Calculations on Hf5TiSi6 in C2, #5 with DFT (r2SCAN) yield a crystal density of 9.265 g cm⁻³, a mean NN distance of 2.536 Å, a unit-cell edge length a of 8.267 Å, a lattice parameter b of 9.733 Å, a lattice parameter c of 5.221 Å and a β angle of the conventional unit cell of 108.9 deg. With DFT (LDA), we obtain for CsTlO2 in C2/m an electron band mass of 0.27 m0. With DFT (r2SCAN), we obtain for a neutral Ag-on-Au antisite in Au2Ag7InSn2 in Amm2 (36-atom cell) a mean density of states in a window of roughly ±0.4 eV centred on E_F of 0.298 states/eV per atom. Calculations on CrZrTaC3(0 1 0) in Imm2, #44 (6.7 Å slab) with DFT (r2SCAN) yield a surface energy of 1.6 J m⁻². With DFT-PBEsol, we obtain for a sheet of VTaCSe2 (remark: doubtful) an E_vac − E_F of 4.8 eV. With DFT (r2SCAN), we obtain for Be-site Al in K2SrBe2F8 in R-3m, #166 (substituted fraction x = 1/8) a unit-cell edge length a of 5.448 Å, a lattice parameter c of 20.60 Å, an average distance from the impurity site to the 4 nearest atoms of 1.704 Å and an atomic volume change ΔΩ/Ω_0 of 3.854 %. With rVV10, we obtain for Al5BN6 in P-62m a computed band-gap energy of 2.1 eV. Calculations on InSnBr3 in R-3 with DFT (r2SCAN) (remark: doubtful) yield an electron band mass of 0.70 m0. With DFT-PBEsol, we obtain for Sn substituting for Ga (site 1 of 8) in Ga8P2As3Sb3 in Pm (1 in 16) a substitutional energy of 0.9 eV. With DFT (LDA), we obtain for Al substituting for Ni (site 2 of 5) in Mn2CoPtNi8 in P2/m (12.5% Al) a mean density of states in a window of roughly ±0.4 eV centred on E_F of 1.305 states/eV per atom, a near-E_F spin polarization of -5.04 %, a net magnetic moment of the simulation cell (spin only) of 10.23 Bohr magnetons and a largest single-site spin moment (m_max) of 3.086 Bohr magnetons. With DFT (LDA), we obtain for C-site S (site 3 of 3) in TaNb5C6 in R32, #155 (substituted fraction x = 1/12) a mean density of states in a window of roughly ±0.4 eV centred on E_F of 0.474 states/eV per atom. With DFT-PBEsol, we obtain for a neutral Pd-on-W antisite in WPd6Zn in P4/mmm (32-atom cell) a mean density of states in a window of roughly ±0.4 eV centred on E_F of 0.676 states/eV per atom. Calculations on a neutral La vacancy in LaAuSi in P63mc, #186 (calculated in a cell of 24 atoms) with HLE17 yield a mean density of states in a window of roughly ±0.4 eV centred on E_F of 0.668 states/eV per atom. With BEEF-vdW, we obtain for Ni-site Na in Ni2SiO4 (dinickel orthosilicate) in Fd-3m, #227 (substituted fraction x = 1/16) (remark: doubtful: it includes the strain energy of another functional's geometry) a substitutional energy of -1.3 eV. In the lab, ZrSe2 (P-3m1) shows an electron affinity of 5.02 eV ((001) face, photoemission threshold minus known band gap). With N12-SX, we obtain for a nanosheet of ZrSe2 (zirconium(IV) selenide) in R-3m, #166 (thickness of 3 layers) an electron affinity of 5.0 eV. With hybrid DFT (HSE06), we obtain for HfSi2 in P21/m a mean density of states in a window of roughly ±0.4 eV centred on E_F of 0.240 states/eV per atom. Measurements on ScVO4 (I41/amd) find an optical gap of 3.49 eV (77 K, lowest band of the luminescence excitation spectrum). With AM05, we obtain for scheelite-type scandium orthovanadate a computed maximum bandgap in the neighbourhood of the Fermi energy of 2.433 eV and a computed energy gap between occupied and unoccupied states of 2.433 eV. Calculations on In5NP3As(0 1 0) in Cm, #8 (8.1 Å slab) with HISS yield an E_vac − E_VBM of 6.0 eV. Calculations on TlInTiF6(0 1 0) in Cm, #8 (6.0 Å slab) with HISS yield a computed band-gap energy of 4.0 eV. With DFT-PBEsol, we obtain for a (001) surface slab of CoPt (about 7 Å thick, with nickel in place of the outermost platinum) a mean NN distance of 2.380 Å, a geometric thickness (center to center of the outermost atoms) of 4.483 Å and a nearest-neighbour separation between a substitutional atom and the host film of 2.380 Å. With DFT (r2SCAN), we obtain for Ru-site Ni in Sc3RuAl2 in P4/mmm, #123 (substituted fraction x = 1/4) a mean density of states in a window of roughly ±0.4 eV centred on E_F of 0.417 states/eV per atom. Calculations on Nb6InS8 in P3 with optB88-vdW yield a mean density of states in a window of roughly ±0.4 eV centred on E_F of 0.334 states/eV per atom. With optB86b-vdW, we obtain for a neutral Al interstitial in CuAlGe in F-43m (24-atom cell) a mean density of states in a window of roughly ±0.4 eV centred on E_F of 0.282 states/eV per atom. Calculations on Au2AgPd7Sn2 in Cm with hybrid DFT (HSE06) yield a mean density of states in a window of roughly ±0.4 eV centred on E_F of 0.298 states/eV per atom. Calculations on ordered Ta0.125Nb0.875(1 0 0) in I4/mmm, #139 (9.2 Å slab) with DFT (r2SCAN) yield a mean NN distance of 2.753 Å, a film thickness measured between the outermost atomic centers of 6.832 Å and a smallest interatomic separation of 2.728 Å. Calculations on Nb7Rh6(10-11) in R-3m, #166 (4.4 Å slab) with DFT-PBEsol yield a mean density of states in a window of roughly ±0.2 eV centred on E_F of 1.451 states/eV per atom. Calculations on a neutral Sn interstitial in NiGaSn in F-43m, #216 (calculated in a cell of 24 atoms) with DFT (LDA) yield a mean density of states in a window of roughly ±0.4 eV centred on E_F of 0.362 states/eV per atom. With DFT (r2SCAN), we obtain for Zr2Co2Sn(1 1 0) in Cmmm, #65 (11.2 Å slab) a surface energy of 1.9 J m⁻². With DFT-PBEsol, we obtain for a neutral Se vacancy (site 3 of 3) in Ge6TeSe5 in Cm, #8 (calculated in a cell of 36 atoms) a computed energy gap between occupied and unoccupied states of 0.000 eV. Experimentally, InGaO3 (β-Ga2O3 type, C2/m) has a band gap of 3.3 eV (approximate). Calculations on hexagonal InGaO3 in P63/mmc with r2SCAN+rVV10 yield a computed maximum bandgap in the neighbourhood of the Fermi energy of 2.118 eV and a computed energy gap between occupied and unoccupied states of 2.118 eV. With DFT (r2SCAN), we obtain for a (001) surface slab of LaPtGa2 (thickness: approx. 9 Å, indexing: ordered cell, substitution: Sn for outermost Ga) an E_vac − E_F of 4.2 eV. Calculations on ErPdAsP(1 0 0) in P4/nmm, #129 (5.8 Å slab) with DFT-PBEsol yield a mean NN distance of 2.570 Å, a film thickness measured between the outermost atomic centers of 4.122 Å and a smallest interatomic separation of 2.279 Å.